| crystal | space group | case | functional | remark | volume per atom [Å^3/atom] | expt. |
|---|---|---|---|---|---|---|
| tetragonal NbSi5Mo2Ru4 | I4/mmm, no. 139 | - | r²SCAN+SOC | - | 13.4 | - |
| orthorhombic LiSb3O4Cl2 | Amm2, no. 38 | +3% biaxial strain in the (100) plane | AM05 | - | 17.3 | - |
| trigonal Cd6S3SeTe2 | P3m1, no. 156 | - | Stillinger-Weber (force field) | - | 28.1 | - |
| Cu3Au-type PtNi3 | - | +0.5% biaxial strain in the (001) plane | r²SCAN+rVV10 | - | 11.8 | - |
| Ga4TeSe2S | Pm | - | HSE06+D3(BJ) | - | 24.4 | - |
| LaAuZnAs2 | P3m1 | - | DFT-LDA | - | 21.5 | - |
| orthorhombic Sc2Co2MnFeGe4 | C222, no. 21 | - | HSE | not the ground state | 16.0 | - |
| orthorhombic Zr2Zn2Sn | Cmmm, no. 65 | - | HSE | - | 18.9 | - |
| monoclinic Y2In2Se | C2/m, no. 12 | - | PET-OMAD-S (machine-learned potential) | - | 24.9 | - |
| rhombohedral LiBiTe2 | R-3m, no. 166 | - | DFT-LDA | - | 28.0 | - |
| orthorhombic ordered Ta1.5Nb0.5Ni | Fmm2, no. 42 | - | PET-OMat-S (machine-learned potential) | - | 15.7 | - |
| double perovskite MgLa2GeO6 | - | - | HSE | - | 11.7 | - |
| cubic CsRbAuBr | F-43m, no. 216 | - | HSE | - | 39.7 | - |
| cubic WSe3 | Pm-3m, no. 221 | - | DFT-LDA | - | 28.8 | - |
| rhombohedral As4S3 | R-3m, no. 166 | at 1.5 GPa | rVV10 | - | 21.2 | As4S3 (Pnma) at ambient pressure: volume = 26.08 Å³/atom (diffraction) |
| Mg3Cu2In | P4/mmm | -1.5% biaxial strain in the (001) plane | MS0 | - | 17.2 | - |